Computed values

With DFT-PBEsol, we obtain for Hg5BeSe5Te (space group Pmm2, orthorhombic) a formation energy of -0.2 eV per atom.

With DFT-PBEsol, we obtain for CaCoNiGa2 (space group P42/mmc) a formation energy of -0.4 eV per atom.

With r²SCAN+rVV10, we obtain for TaW6Ru (space group P4/mmm, tetragonal) a formation energy of 0.0 eV per atom.

Calculations on Sn2Cd2SeTe3 (space group I4/mmm) with r²SCAN-L (remark: doubtful: it includes the strain energy of another functional's geometry) yield a formation energy of -0.4 eV per atom.

Calculations on U3Si (space group I4/mmm, tetragonal) with MACE-MPA-0 (machine-learned potential) yield a formation energy of -0.2 eV per atom. When U3Si (I4/mcm) is measured, the formation enthalpy is -100 kJ/mol (fluorine bomb calorimetry).

With DFT-r2SCAN, we obtain for Co3Ni2AgIn2 (space group R3m, rhombohedral) a formation energy of 0.2 eV per atom.

Calculations on Ta2Pd4Au3 (space group C2/m, monoclinic) with DFT-r2SCAN yield a formation energy of -0.3 eV per atom.

With BEEF-vdW, we obtain for FeNiP (space group P-62m, hexagonal) a formation energy of -0.4 eV per atom.

With MACE-MPA-0 (machine-learned potential), we obtain for Sc3PS2 (space group C2/c, monoclinic) a formation energy of -1.8 eV per atom.

Calculations on BaSc2HfO6 (space group P4/mmm) with DFT-PBEsol yield a formation energy of -3.0 eV per atom.

With rMS-RPBEl, we obtain for BaSb3 (space group P21/c, monoclinic) (remark: doubtful: it includes the strain energy of another functional's geometry) a formation energy of -0.5 eV per atom.

With AM05, we obtain for AuNi4In (space group Cmmm, orthorhombic) (remark: doubtful: it includes the strain energy of another functional's geometry) a formation energy of 0.0 eV per atom.

Calculations on NbCu2Al (space group P63/mmc, hexagonal) with LAK (remark: doubtful: it includes the strain energy of another functional's geometry) yield a formation energy of -0.1 eV per atom.

With DFT (LDA), we obtain for SrCo2B2 (space group Fddd, orthorhombic) (remark: doubtful: it includes the strain energy of another functional's geometry) a formation energy of -0.3 eV per atom.

With DFT-HSE06, we obtain for NaPb4Ta3O12 (space group Im-3m) a formation energy of -2.0 eV per atom.

Calculations on Sn2VMo2S10 (space group P-3m1, trigonal) with TM (remark: doubtful: it includes the strain energy of another functional's geometry) yield a formation energy of -0.6 eV per atom.

With AM05, we obtain for Mg3PN3 (space group P63/mmc) a formation energy of -0.5 eV per atom.

With DFT-PBEsol, we obtain for MgHg5S3Te3 (space group P3m1, trigonal) a formation energy of -0.3 eV per atom.

Calculations on Na2SiAsP (space group Ima2, orthorhombic) with PET-OMAD-S (machine-learned potential) yield a formation energy of -0.4 eV per atom.

Calculations on Ti3WCN2 (space group Imm2) with DFT-PBEsol yield a formation energy of -1.2 eV per atom.

With MACE-MPA-0 (machine-learned potential), we obtain for CsRhSe2 (space group R-3m, rhombohedral) a formation energy of -0.6 eV per atom.

With r²SCAN+rVV10, we obtain for CaCu2O3 (space group Cmmm) (remark: doubtful: it includes the strain energy of another functional's geometry) a formation energy of -1.6 eV per atom.

With MS0, we obtain for Pb3HgS4 (space group Pmm2) (remark: doubtful: it includes the strain energy of another functional's geometry) a formation energy of -0.3 eV per atom.

With DFT-r2SCAN, we obtain for CaGa2SSe3 (space group P1, triclinic) a formation energy of -1.2 eV per atom.